Pb5Ge2Si5 (Pmm2), on the lattice of Sn5Ge2Si5 by PBEsol => D(E) averaged from about 0.4 eV below to about 0.4 eV above E_F 0.167 states/eV per atom
L10 NiZn (P4/mmm), +1% biaxial strain in the (001) plane by PBE => V/N 12 A^3/atom [observed: unstrained NiZn (P4/mmm): volume = 12.19 Å³/atom (diffraction)]
TiRuWN3 (Pm) by PBEsol => V/N 10 A^3/atom
Sr2OI2 (Cmmm) by HSE06 => calculated smallest valence-to-conduction band gap at the same k-point 3.657 eV
Ni2MnGa (Fm-3m), -0.5% biaxial strain in the (001) plane by PBE => D(E) averaged from about 0.2 eV below to about 0.2 eV above E_F 0.694 states/eV per atom, Fermi velocity averaged over the Fermi surface 4.168 10⁵ m/s, spin polarization ratio near the Fermi energy -32.89 %, highest spin moment of any atom 3.299 μ_B, E_strain -0.033 meV per atom, average in-plane stress (tensile positive) 0.043 GPa [observed: unstrained Ni2MnGa (L2_1 austenite, Fm-3m): ordered moment = 3.84 μB (for Mn, neutron diffraction)]
ZrW2 (Fd-3m), +2.4% uniaxial strain along [111] by PBEsol => D(E) averaged from about 0.2 eV below to about 0.2 eV above E_F 0.456 states/eV per atom, E_strain 8.149 meV per atom, σ (uniaxial, tension positive) 6.184 GPa
Nb2TiVO8 (Cm), +1.5% uniaxial strain along [001] by LDA => D(E) averaged from about 0.4 eV below to about 0.4 eV above E_F 0.442 states/eV per atom, spin polarization ratio near the Fermi energy 46.71 %, highest spin moment of any atom 1.235 μ_B, E_strain 1.517 meV per atom, σ (uniaxial, tension positive) 2.682 GPa
ordered Ta0.5Nb0.5As0.5P0.5 (Cm), -2.25% biaxial strain in the (010) plane by PBE => unit-cell edge length a 11.81 Å, b lattice parameter 3.499 Å, c-axis length 6.612 Å, density 9.618 g/cm³, mean nearest-neighbour distance 2.539 Å, shortest center-to-vertex distance in the As coordination polyhedron 2.592 Å
IrNi3Si8 (Cmmm) by MACE-MPA-0 (machine-learned potential) => shear modulus (VRH average) 42.04 GPa, Hill Young's modulus E_H 116.2 GPa, VRH Poisson's ratio 0.381, polycrystalline longitudinal elastic wave velocity v_l 6.114 km s⁻¹, transverse elastic wave velocity in the polycrystal 2.678 km s⁻¹, elastic Debye temperature θ_D 373.6 K
InLiO (P4/mmm) by PBE => density 5.528 g/cm³, mean nearest-neighbour distance 2.180 Å, unit-cell edge length a 3.028 Å, c-axis length 4.513 Å, mean bond length between the Li site and its 2 nearest neighbours 2.141 Å
Ti3Nb3Al2C4 (P-3m1) by PET-OMat-S (machine-learned potential) => E_form -0.7 eV atom⁻¹
Zn2FeSi (Fm-3m) by PBE (remark: not the ground state) => V/N 14 A^3/atom
TiPt3Si4 (Pm) by PBE => V/N 16 A^3/atom
Pb2FeNbO6 (Pmm2) by PBE => magnetic moment 0.5 Bohr magnetons per atom
FeB4 (iron tetraboride) (Pnnm), -1.5% biaxial strain in the (010) plane by PBEsol => D(E) averaged from about 0.2 eV below to about 0.2 eV above E_F 0.314 states/eV per atom, E_strain 5.660 meV per atom, average in-plane stress (tensile positive) -8.662 GPa
LaMn2Si2 (I4/mmm), +1.5% uniaxial strain along [110] by PBE => unit-cell edge length a 4.040 Å, c-axis length 10.55 Å, density 5.883 g/cm³, mean nearest-neighbour distance 2.542 Å, shortest center-to-vertex distance in the Mn coordination polyhedron 2.391 Å, maximum distance from Mn to its first-shell neighbors 2.391 Å [observed: unstrained LaMn2Si2 (I4/mmm): a = 4.116, c = 10.615 Å (295 K, powder X-ray diffraction)]
La2O2Te (lanthanum oxytelluride) (I4/mmm) by PBE0 => calculated VBM–CBM gap 3.6 eV
Li4MnB2O6 (Pnnm) by r2SCAN => magnetic moment 0.4 Bohr magnetons per atom
ScInN2 (Fd-3m) by PBE => directionally averaged hole effective mass (harmonic mean) 0.643 m_e, shear modulus (VRH average) 99.90 GPa, Hill Young's modulus E_H 252.7 GPa, ω_max(Γ) of the simulation cell 568.1 cm⁻¹, relative energy E_rel (reference: R-3m ordering) 2.914 meV per atom, VRH Poisson's ratio 0.265
VHf2NbC4 (Pmmm), -1% biaxial strain in the (001) plane by TPSS => D(E) averaged from about 0.2 eV below to about 0.2 eV above E_F 0.382 states/eV per atom
AuAg9InSn (P4mm) by PBE+D3(BJ)+SOC => calculated VBM–CBM gap 0.0 eV
NiCoO2 (R-3m), on the lattice of PtCoO2 by PBEsol => magnetic moment 0.1 Bohr magnetons per atom
MgW (Cmmm) by SCAN => D(E) averaged from about 0.2 eV below to about 0.2 eV above E_F 0.520 states/eV per atom, Fermi velocity averaged over the Fermi surface 5.353 10⁵ m/s
Al2TeSe (R3m) by PET-MAD-S 1.6+D3(BJ) (machine-learned potential) => V/N 28 A^3/atom